Simulation summary

crystal & symmetry & case & functional & average volume per atom [A^3/atom] & lab value \\
\hline
HfMoN$_{2}$ & No. 164 & - & r2SCAN & 10.9 & - \\
ThB$_{12}$ & No. 225 & under an applied pressure of 5 GPa & PBEsol & 8.1 & - \\
ordered Mg$_{0.5}$Zn$_{0.5}$Te & No. 156 & (0001) biaxial strain, ε = -0.8% & PBE+D3(BJ) & 30.2 & - \\
RbTe$_{2}$Se$_{6}$ & No. 166 & under an applied pressure of 3 GPa & PET-MAD-S 1.6 (machine-learned potential) & 31.6 & - \\
InS & No. 12 & under an applied pressure of 1.5 GPa & PBE+D3(BJ) & 21.4 & InS (Pnnm) at ambient pressure: volume = 23.29 Å³/atom (diffraction) \\
Na$_{8}$Ti$_{3}$SnO$_{12}$ & No. 5 & - & PBEsol & 11.2 & - \\
Sr₂ZrGeS₆ & P3̄m1 & at a pressure of 4.5 GPa & PBEsol & 20.5 & - \\
Ni$_{3}$Ga$_{2}$Sb$_{2}$ & No. 12 & -1.5% [100] uniaxial strain & PET-OMat-S (machine-learned potential) & 16.9 & - \\